First-principles data

Task: estimate the HSE06 result for MgCdZn4Te6 (P3m1).
Answer: computed largest energy gap near the Fermi level 1.881 eV and computed electronic gap between occupied and empty levels 1.881 eV

Task: estimate the HSE06 result for the (110) surface of Fe2CoAl (F-43m) (6.0 Å film).
Answer: WF 4.74 eV

Q: What does PBEsol give for Pd substituting for Cu in IrCu2 (P-3m1) (1 in 18)?
A: The electronic density of states near the Fermi level (within about 0.4 eV) is 0.719 states/eV per atom.

Task: estimate the HSE06 result for vacancy-ordered double perovskite Cs2TeCl6.
Answer: computed band gap 3.55 eV
In experiments on Cs2TeCl6 (Fm-3m), the optical gap is 2.51 eV (powder, optical absorption edge).

Task: estimate the PBEsol result for a neutral Zn-on-S antisite in ordered ZnS0.25Se0.75 (#156) (32-atom cell, from the pure elements).
Answer: formation energy E_f 4.36 eV

Q: What does HSE06 give for the (100) surface plane of LuFe2Si2 (#139) (3.9 Å film)?
A: The net magnetic moment μ is 0.98 μ_B/atom.

Task: estimate the r2SCAN result for a neutral vacant Si site in YRhPtSi2 (#119) (25-atom cell).
Answer: electronic density of states near the Fermi level (within about 0.4 eV) 0.469 states/eV per atom

Task: estimate the vdW-DF3-opt2 result for the (010) surface plane of BaSrZnP2 (#36) (8.3 Å film).
Answer: electron affinity 2.05 eV

Task: estimate the SG4 result for a neutral vacant Au site (4-fold site) in LaAu2Ge2 (#129) (30-atom cell).
Answer: electronic density of states near the Fermi level (within about 0.4 eV) 0.401 states/eV per atom

Q: What does MACE-MPA-0 (machine-learned potential) give for the (10-10) surface of Sc4RhPd2Ga (R-3m) (6.7 Å film)?
A: The surface energy is 1.30 J m-2.

Q: What does HSE06 give for a Mo dopant on a Nb site in PtNb2Te6 (#12) (1 in 10)?
A: The electronic density of states near the Fermi level (within about 0.4 eV) is 0.196 states/eV per atom.

Q: What does PBEsol give for the (110) surface plane of Ir2Co3 (#139) (3.7 Å film)?
A: The net magnetic moment μ is 1.06 μ_B/atom.